Calculated properties

Formula  Space group  Case  Functional  Average volume per atom [Å^3/atom]  experiment
c-boron monoarsenide  -  +1.6% biaxial strain in the (111) plane  MS2  14.0  unstrained BAs (F-43m): volume = 13.63 Å³/atom (diffraction)
Heusler MgNi2Sn  -  -  PBEsol  14.1  volume = 14.17 Å³/atom (diffraction)
InAl2N3  P3m1, no. 156  -  PET-OMat-S (machine-learned potential)  12.3  -
cubic boron monophosphide  -  -3% biaxial strain in the (111) plane  PET-MAD-S 1.6 (machine-learned potential)  11.1  unstrained BP (F-43m): volume = 11.68 Å³/atom (diffraction)
CdZn2SeTe2  I-4m2, no. 119  -  PBE  30.3  -
yttrium hexaboride  Pm-3m, no. 221  at 2.5 GPa  r²SCAN  9.6  -
cristobalite-type boron arsenate  I-4, no. 82  at 9 GPa  PET-OMat-S (machine-learned potential)  10.5  BAsO4 (I-4) at ambient pressure: volume = 11.26 Å³/atom (diffraction)
rock salt zinc monoselenide  -  -  r²SCAN  18.8  ZnSe (F-43m): volume = 22.55 Å³/atom (diffraction)
sodium zinc antimonide  P4/nmm, no. 129  at 1 GPa  PBEsol  23.2  NaZnSb (P4/nmm) at ambient pressure: volume = 24.61 Å³/atom (diffraction)
AlB2-type yttrium diboride  -  at 12 GPa  PBE  11.3  YB2 (P6/mmm) at ambient pressure: volume = 12.12 Å³/atom (diffraction)
TiMo2Pt  P4_2/mmc, no. 131  -  r²SCAN  15.6  -
InGaN2  P-4m2  -  PBEsol  13.3  -